First-principles data

SnGeTe3 in P-31m; r2SCAN+rVV10; C33: 28.72 GPa; C44: 8.09 GPa; polycrystalline Poisson's ratio ν (Hill average): 0.317
NbWMoS6 in P3m1, -1.5% uniaxial strain along [11-20]; r2SCAN+D3(BJ); mean strain normal to the load axis: 0.327 %
Cr$_2$NiB$_2$ in Immm, no. 71; r2SCAN; atomic volume: 8.7 A^3/atom
C10H8As3O6V in C2; rev-vdW-DF2 (remark: doubtful); directionally averaged hole effective mass (harmonic mean): 3.933 mₑ
MgSn2PbTe4 in P2/m; HSE06; formation energy from the elements: -0.47 eV per atom
HfTi$_3$C$_2$Se$_2$ in P3m1, no. 156; LAK (remark: doubtful: it includes the strain energy of another functional's geometry); formation energy from the elements: -1.11 eV per atom
BaCaZr2O6 in Amm2; r2SCAN; conduction-band effective mass: 0.75 mₑ
CF5NS2 in P-1; HSE06+D3; calculated E$_g$: 4.77 eV
Ti$_4$Ru$_5$Al in P4/mmm, no. 123; SevenNet-l3i5 (machine-learned potential); formation energy from the elements: -0.79 eV per atom
NiVSb$_2$ in P6$_3$/mmc, no. 194; optB86b-vdW; DOS within ~0.2 eV of E$_F$: 0.710 states/eV per atom
BaAs$_2$O$_6$ in C2/c, no. 15, uniaxial strain ε = +1.5% along [001]; HSE06; atomic volume: 14.4 A^3/atom
Zr$_4$Ir$_4$Si$_3$Ge in Pm, no. 6, uniaxial strain ε = -3% along [100]; HISS; atomic volume: 15.7 A^3/atom
BaZn$_2$Al in Cmcm, no. 63; r2SCAN (remark: doubtful: it includes the strain energy of another functional's geometry); formation energy from the elements: -0.22 eV per atom
CsB$_3$S$_5$ in P1, no. 1, uniaxial strain ε = +3% along [100]; HSE06; largest Cs–ligand distance in the first coordination shell: 4.400 Å; mean strain normal to the load axis: -0.950 %
WGa in I4$_1$/amd, no. 141; PBEsol; crystallographic density D$_x$: 13.82 g/cc; mean distance to the closest neighbouring atom: 2.502 Å; unit-cell parameter a: 3.568 Å; unit-cell parameter c: 19.14 Å; average distance from the W site to its 9 nearest neighbors: 2.783 Å
Fe$_2$Ni$_9$Cu in P4/mmm, no. 123; mTASK; DOS within ~0.4 eV of E$_F$: 0.641 states/eV per atom; near-E$_F$ spin polarization: -59.63 %; maximum spin magnetic moment on a single atom: 3.290 μB
Pb$_4$Zn$_2$Se$_5$Te in P-3m1, no. 164; PET-OMat-S (machine-learned potential); C11: 43.98 GPa; C12: 58.27 GPa; C13: 37.79 GPa; C33: 78.90 GPa; C44: 11.71 GPa
B$_6$As$_5$Sb in Cm, no. 8; SCAN+rVV10 (remark: doubtful); conduction-band effective mass: 0.29 mₑ
TiFeSi in P6$_3$/mmc, no. 194; PET-OMat-S (machine-learned potential); lowest q = 0 optical phonon frequency ν$_{opt}$ (minus sign if imaginary): -160.8 cm-1
Mg$_2$Rh$_3$Pt in R-3m, no. 166, under 2.5 GPa; TASK; DOS within ~0.2 eV of E$_F$: 0.539 states/eV per atom
arsenic pentachloride in P2$_1$/c, no. 14; rVV10; atomic volume: 25.9 A^3/atom
Sc$_3$RhGaAl$_2$SnGe in Pm, no. 6; r2SCAN+rVV10; DOS within ~0.4 eV of E$_F$: 0.336 states/eV per atom
fcc platinum; rev-vdW-DF2; C44: 73.94 GPa; polycrystalline Poisson's ratio ν (Hill average): 0.390; longitudinal sound speed in the polycrystalline material: 4.070 km s⁻¹; transverse sound velocity v$_t$ of the polycrystalline aggregate: 1.725 km s⁻¹; θ$_D$ from elastic constants: 232.8 K [measured: C44 76.5 GPa (fcc), Poisson's ratio 0.377 (293 K), longitudinal speed of sound 3.96 km/s (298 K), transverse speed of sound 1730 m/s (293 K), Debye temperature 229 K]
MgGa$_2$ in I4/mmm, no. 139; PBEsol; C33: 96.66 GPa; C44: 9.99 GPa; polycrystalline Poisson's ratio ν (Hill average): 0.405